| Crystal | Space group | Theory | Remark | Volume per atom [A^3/atom] | measured |
|---|---|---|---|---|---|
| NiSe₂ | P-3m1, no. 164 | r2SCAN+D3(BJ) | - | 17.9 | NiSe2 (Pa-3): volume 17.67 Å³/atom (diffraction) |
| ordered HgS₀.₄Te₀.₆ | Imm2, no. 44 | DFT-PBEsol | doubtful: two programs disagree under PBEsol | 30.5 | - |